Simulation summary

orthorhombic bismuth niobate by MACE-MPA-0 (machine-learned potential) → cell volume per atom 15 Å3/atom; vs measured: volume 13.83 Å³/atom (diffraction)
rock salt silver chloride (space group No. 225), NaCl-type starting structure by GGA-PBE → cell volume per atom 22 Å3/atom; vs measured: volume 21.33 Å³/atom (diffraction)
EuCo₃Sn₂ (space group No. 191) by PBE+U → lattice parameter along the a axis 9.672 Å, c 4.053 Å
Pb2HfZrO6 (space group I4mm), +2% biaxial strain in the (110) plane, other dimensions held by r²SCAN → E_strained − E_unstrained 10.39 meV/atom, average in-plane stress (σxx + σyy)/2 (tensile > 0) 5.746 GPa
PbPtAs₂ (space group No. 160), at 4 GPa by r²SCAN → theoretical E_gap 0.0 eV
ordered Ge₀.₈Sn₀.₂ (space group No. 119) by DFT-LDA → lowest optical phonon frequency at Γ (imaginary shown as negative) 49.74 cm-1
ordered GaSe₀.₇₅S₀.₂₅, nanosheet by SCAN → electron effective mass 0.25 mₑ
Mo₃VS₂Te₆ (space group No. 25), -1.5% biaxial strain parallel to (010) by DFT-LDA → theoretical E_gap 0.0 eV
Ti₂WSi₂Ge₄ (space group No. 5), +0.8% strain applied along the [010] axis by r²SCAN → average DOS within approximately ±0.2 eV of the Fermi level 0.283 states/eV per atom, E_strained − E_unstrained 0.799 meV/atom, σ_uniaxial (tensile > 0) 2.232 GPa
RuIrCo2 (space group C2/m), -1.6% uniaxial strain along [010] by GGA-PBEsol → average DOS within approximately ±0.2 eV of the Fermi level 1.417 states/eV per atom, Fermi-surface average of vF 3.352 10⁵ m/s, spin polarization ratio near the Fermi energy -7.54 %, maximum local spin moment 1.227 Bohr magnetons
NbWS₂Se₂ (space group No. 156) by DFT-LDA → cell volume per atom 19 Å3/atom
ordered Ge₀.₅Si₀.₅O₂ (space group No. 65), +2.4% strain applied along the [100] axis by GGA-PBE → cell volume per atom 9 Å3/atom
GeSi₁₃ (space group No. 160), -1% biaxial strain parallel to (0001) by GGA-PBE → cell volume per atom 20 Å3/atom
tetragonal scheelite NaO₄I, (001)-plane biaxial strain: +3%, cell clamped out of plane by DFT-LDA (remark: doubtful) → hole effective mass (harmonic mean over directions) 5.949 mₑ
BaZrGa₆ (space group No. 123) by GGA-PBEsol → formation energy per atom -0.3 eV atom⁻¹
Ba₂MnNiO₆ (space group No. 123) by GGA-PBE → magnetic moment per atom 0.4 μ_B/atom